BiSbSe2Te (space group R3m), sheet, 3 layers; PBE+D3(BJ); E_vac − E_CBM: 4.8 eV
Zn6Se2STe3 (space group P31m); DFT-PBE; bulk modulus B0: 50 GPa
CoNiSi4 (space group R-3m), neutral Ni monovacancy (V_Ni), 24-site supercell, all Δμ = 0 relative to the elemental phases; DFT (LDA) (remark: doubtful: it includes the strain energy of another functional's geometry); formation energy: 3.0 eV
CdHgTe2 (space group P3m1), (11-20) face, 9.2 Å thin film; HSEsol; valence band maximum below the vacuum level: 5.8 eV
Ba2S3 (space group I4_1md); DFT-HSE06; calculated band gap Eg: 2.6 eV
CoNiB2 (space group C2/m), (100) surface, 10.8 Å film; PW91 (remark: doubtful: it includes the strain energy of another functional's geometry); surface formation energy: 2.3 J/m²
NaAlSSe (space group R3m), (11-20) surface, 5.4 Å film; DFT-PBE; valence band maximum below the vacuum level: 4.6 eV
delta-AuSn (space group P63/mmc), (10-10) surface, 7.5 Å film; PBE+D3(BJ) (remark: doubtful: it includes the strain energy of another functional's geometry); surface formation energy: 1.0 J/m²
rock salt TlCl; PW91; volume: 34 Å³ per atom [expt.: TlCl (Pm-3m): volume 29.68 Å³/atom (diffraction)]
LiSc2Pt (space group Fm-3m), (110) face, 6.9 Å thin film; DFT (LDA); D(E) averaged from about 0.2 eV below to about 0.2 eV above EF: 1.236 states/eV per atom
Y3ScCu4 (space group Im-3m), Ca substituting for Sc, 1 in 4; RPBE (remark: doubtful: it includes the strain energy of another functional's geometry); substitution energy E_sub: 0.1 eV
GaB3N2P2 (space group Cm); DFT-PBEsol; D(E) averaged from about 0.4 eV below to about 0.4 eV above EF: 0.093 states/eV per atom
CsRbCaZnBr6 (space group F-43m); DFT-PBE; G_Hill: 10.29 GPa; Hill-averaged Young's modulus: 26.94 GPa; ω_max(Γ) of the simulation cell: 185.7 1/cm
NiAgAl2 (space group R-3m), (11-20) face, 5.6 Å thin film; r2SCAN+rVV10; E_vac − EF: 4.3 eV
Si (space group C2/m), (001) face, 4.7 Å thick hydrogen-passivated film; HSE06@PBE; calculated lowest direct band-gap energy E_dir: 2.824 eV [expt.: bulk Si (Fd-3m): smallest direct gap 3.48 eV]
HfPtGe2 (space group Pmn2_1), (100) face, 7.6 Å thin film; DFT-r2SCAN (remark: doubtful: it includes the strain energy of another functional's geometry); surface formation energy: 1.5 J/m²
NaZnF3 (space group Pnma), (001) surface, 5.4 Å film; DFT-PBEsol; valence band maximum below the vacuum level: 7.2 eV
Y2In2AlN5 (space group C2/m); DFT-PBEsol; unit-cell parameter a: 5.717 Å; lattice parameter b: 3.303 Å; unit-cell parameter c: 13.27 Å; ρ: 6.756 g/cm^3; average nearest-neighbor distance ⟨dNN⟩: 2.295 Å; average distance between Al and its 6 nearest neighbours: 2.205 Å
MgAl2S4 (space group Fd-3m); DFT-PBE; ρ: 2.553 g/cm^3; average nearest-neighbor distance ⟨dNN⟩: 2.434 Å; unit-cell parameter a: 10.24 Å; average distance between Al and its 6 nearest neighbours: 2.444 Å
CdSe, (10-10) film, about 11 Å thick; DFT-PBE; E_vac − E_CBM: 4.4 eV
Zr3Cl4F2, isolated sheet; DFT-PBEsol; average nearest-neighbor distance ⟨dNN⟩: 2.389 Å; distance between the outermost atomic planes: 3.558 Å; unit-cell parameter a: 5.610 Å; average distance between Cl and its 3 nearest neighbours: 2.577 Å; average distance between F and its 3 nearest neighbours: 2.238 Å
SiSn (space group Cm), neutral Sn monovacancy (V_Sn) (site 2 of 5), supercell of 30 atoms; AM05; D(E) averaged from about 0.4 eV below to about 0.4 eV above EF: 0.235 states/eV per atom
Na2ZnGeO4 (space group C222_1); DFT-PBEsol; unit-cell parameter a: 7.661 Å; lattice parameter b: 7.703 Å; unit-cell parameter c: 7.325 Å; ρ: 3.810 g/cm^3; average nearest-neighbor distance ⟨dNN⟩: 1.916 Å; min. internuclear distance: 1.763 Å
InBNP (space group P3m1), (11-20) face, 6.8 Å thin film; DFT-r2SCAN; surface formation energy: 0.8 J/m²